DFT results

When the (10-11) surface plane of alpha-alumina [R-3c] (9.9 Å thick layer) is calculated with r2SCAN+D3(BJ), the E_vac − E_VBM is 7.39 eV. When the (10-10) surface plane of wurtzite aluminum nitride (10.8 Å thick layer) is calculated with GGA-PBE, the E_vac − E_VBM is 5.63 eV. Experiment gives AlN (P63mc) an ionisation energy of 9.5 eV (air-exposed epitaxial film, unchanged after sputter and anneal, synchrotron ARUPS). When the (001) surface plane of tetragonal zinc sulfide (ZnS) [P42/mnm] (3.8 Å thick layer) is calculated with GGA-PBE, the E_vac − E_VBM is 6.44 eV. When ZnS (phase not stated) is measured, the ionisation energy is 7.5 eV (photothreshold). When the (11-20) surface plane of trigonal In2NAs [P3m1] (7.7 Å thick layer) is calculated with PBE+D4, the E_vac − E_VBM is 4.89 eV. We ran GGA-PBEsol on an ultrathin sheet of SnZrN2Cl2 and found that its E_vac − E_VBM is 7.03 eV. When the (100) surface plane of orthorhombic titanium orthosilicate (TiSiO4) [Cmmm] (15.6 Å thick layer) is calculated with DFT-LDA, the E_vac − E_VBM is 7.82 eV. We ran GGA-PBE on the (010) surface plane of monoclinic magnesium metavanadate (MgV2O6) [C2/m] (5.2 Å thick layer) and found that its E_vac − E_VBM is 7.62 eV. We ran BLYP on the (10-10) surface of wurtzite AlP [P63mc] (13.4 Å film) and found that its E_vac − E_VBM is 5.46 eV. We ran DFT-LDA on a sheet of rhombohedral BiI3 [R-3] (3 layers) and found that its E_vac − E_VBM is 6.45 eV. In experiments on BiI3 (R-3), the ionisation energy is 6 eV (film, ultraviolet photoelectron spectroscopy). We ran DFT-LDA on the (110) surface of CdO [F-43m] (10.6 Å film) and found that its E_vac − E_VBM is 6.06 eV. We ran GGA-PBE on the (010) surface of Al4P2AsSb [Cm] (6.1 Å film) and found that its E_vac − E_VBM is 5.26 eV. When the (111) surface plane of cubic platinum disulfide (PtS2) [Pa-3] (10.1 Å thick layer) is calculated with r²SCAN, the E_vac − E_VBM is 6.19 eV.